Computed values

Q: What does HSE06 hybrid DFT give for Hf3NbO8 (space group Cmmm) (+2% uniaxial strain along [001], other dimensions held) (remark: doubtful: a missing or small moment may come from starting with too little spin, or none)?
A: The calculated energy gap is 0.0 eV.

Task: estimate the PBEsol+DMFT result for trigonal Pt2Co5Ni3 (space group P3m1).
Answer: largest persistent d-electron local moment in the paramagnet 1.312 Bohr magnetons, largest unscreened (instantaneous) d-shell local moment 1.795 Bohr magnetons and quasiparticle mass enhancement 2.611

Q: What does MACE-MPA-0 (machine-learned potential) give for orthorhombic TiTaPt2AlCu3 (space group Pmm2) (remark: without LO-TO splitting)?
A: The ω_max(Γ) is 313 cm-1.

Task: estimate the SG4 result for orthorhombic Nb6Ni3Pt (space group Amm2) (under 8 GPa).
Answer: mean density of states in a window of roughly ±0.2 eV centred on E_F 0.690 states/eV per atom

Task: estimate the r2SCAN meta-GGA result for orthorhombic potassium monoxide (space group Pnma).
Answer: calculated E_g^dir 2.893 eV

Task: estimate the SG4 result for Cu2SnS2Te (space group Imm2).
Answer: formation energy from the elements -0.2 eV per atom

Task: estimate the MS2 result for CuAu-I-type PtMn (remark: doubtful: the run may have ended in a false, metastable or unconverged electronic or spin state).
Answer: mean density of states in a window of roughly ±0.4 eV centred on E_F 0.429 states/eV per atom and largest local spin magnetic moment μ_spin 3.778 Bohr magnetons
As measured, it has an ordered moment of 4.3 μB (tetragonal, for Mn, 290 K).

Task: estimate the r²SCAN+rVV10 result for monoclinic OsS2Br12 (space group C2/m) (under 1.5 GPa).
Answer: magnetic moment 0.1 μB/atom

Q: What does r2SCAN meta-GGA give for rhombohedral NaLiGeTeO6 (space group R3) (-2% isotropic strain within the (0001) plane)?
A: The strain energy is 10.81 meV per atom and the ⟨σ_∥⟩ (tension positive) is -7.546 GPa.

Q: What does r2SCAN meta-GGA give for tetragonal NbIr2Al3 (space group P4/mmm)?
A: The density is 10.67 g/cm3, the average nearest-neighbour interatomic distance is 2.623 Å, the unit-cell edge length a is 2.951 Å, the c-axis length is 9.981 Å and the Ir-site bond length averaged over the 8 nearest neighbours is 2.583 Å.

Q: What does HSE06 hybrid DFT give for BaCu2SiSe4 (space group I222) (+0.8% uniaxial strain along [100])?
A: The calculated energy gap is 1.7 eV.
Measurements on unstrained BaCu2SiSe4 (P3221) find a band gap of 2.62 eV (powder).

Task: estimate the HSE06 hybrid DFT result for NiAs-type barium monoxide ((10-10) plane strained biaxially by -3%, remaining dimensions unchanged) (remark: doubtful).
Answer: CBM effective mass 0.53 m0
Measurements on unstrained BaO (phase not stated) find an electron mass of 0.86 m_e (500 to 700 K, polaron, Hall mobility).

Q: What does vdW-DF2 give for rhombohedral AgI3 (space group R-3m) (under 1.5 GPa)?
A: The atomic volume is 41 Å^3/atom.

Task: estimate the CHGNet 0.3.0 (machine-learned potential) result for Mg3PdAu5Zn3 (space group Imm2) (+1.5% uniaxial strain along [100]).
Answer: atomic volume 17 Å^3/atom

Task: estimate the PBEsol+DMFT result for L10 CoPt (space group P4/mmm) (+1.5% biaxial strain in the (001) plane).
Answer: largest persistent d-electron local moment in the paramagnet 1.299 Bohr magnetons, largest unscreened (instantaneous) d-shell local moment 1.809 Bohr magnetons and quasiparticle mass enhancement 2.967

Task: estimate the rev-vdW-DF2 result for 1T-CrTe2 (space group P-3m1).
Answer: atomic volume 25 Å^3/atom

Task: estimate the DFT (PBEsol) result for hexagonal BaCaNH (space group P63mc) (uniaxial strain ∥ [0001]: +1.2%).
Answer: harmonic mean of the directional hole effective masses 1.749 m0, strain energy 0.511 meV per atom and tension-positive uniaxial stress 0.851 GPa

Q: What does DFT-LDA give for tetragonal Hf4TiBN4 (space group I4/m) (remark: doubtful: it includes the strain energy of another functional's geometry)?
A: The formation energy from the elements is -1.8 eV per atom.

Q: What does DFT (PBEsol) give for L21 VFe2Al (+1% isotropic strain within the (001) plane)?
A: The atomic volume is 11 Å^3/atom.

Q: What does MS1 give for beta-W-type Nb3In (uniaxial strain ∥ [110]: +0.75%)?
A: The mean density of states in a window of roughly ±0.2 eV centred on E_F is 1.442 states/eV per atom.

Task: estimate the LAK result for rhombohedral CaMgO4 (space group R-3) (P-1 site ordering, fraction of unlike pairs = 50%) (remark: doubtful: it includes the strain energy of another functional's geometry).
Answer: relative energy vs. P21/c ordering 31.62 meV per atom

Task: estimate the DD-r²SCANH result for tetragonal ordered Ga0.8Al0.2P (space group I-4m2) (under 3 GPa).
Answer: calculated E_g^dir 2.291 eV and median energy of optical transitions 5.596 eV

Q: What does rVV10 give for triclinic C18H10F6 (space group P-1) (under 6 GPa)?
A: The calculated energy gap is 0.8 eV.

Q: What does MACE-MPA-0 (machine-learned potential) give for monoclinic Sb2RuTiO6 (space group C2/m)?
A: The K_0 is 115 GPa.

Q: What does AM05 give for orthorhombic Zr2SnSiO8 (space group Imm2) (at the lattice parameters of Ge2SnSiO8)?
A: The calculated E_g^dir is 3.194 eV.

Task: estimate the r2SCAN meta-GGA result for Ta5Nb4 (space group I4/mmm) (+3% uniaxial strain along [001]).
Answer: atomic volume 18 Å^3/atom

Task: estimate the HSE06+D3 result for triclinic C5H3BrN2O2 (space group P1) (under 4 GPa).
Answer: unit-cell edge length a 3.548 Å, b-axis lattice constant 5.696 Å, c-axis length 6.780 Å, density 2.554 g/cm3 and average nearest-neighbour interatomic distance 1.234 Å

Task: estimate the HSE06 hybrid DFT result for KGaGeO4 (space group I-4) (-3% uniaxial strain along [110], other dimensions held).
Answer: calculated E_g^dir 3.934 eV

Q: What does DFT (PBEsol) give for orthorhombic Zr3Rh3Al2Ga (space group Amm2)?
A: The formation energy from the elements is -0.9 eV per atom.

Task: estimate the PET-OMat-S (machine-learned potential) result for cubic La3FeIn (space group Pm-3m).
Answer: formation energy from the elements -0.2 eV per atom

Q: What does DFT (PBEsol) give for tetragonal Cd6InSb (space group I4/mmm)?
A: The density is 8.197 g/cm3, the average nearest-neighbour interatomic distance is 2.853 Å, the unit-cell edge length a is 5.649 Å and the Cd-site bond length averaged over the 10 nearest neighbours is 3.114 Å.

Q: What does DFT (PBEsol) give for L10 NiPd?
A: The lowest zone-centre optic mode frequency (negative when imaginary) is 193.7 cm-1.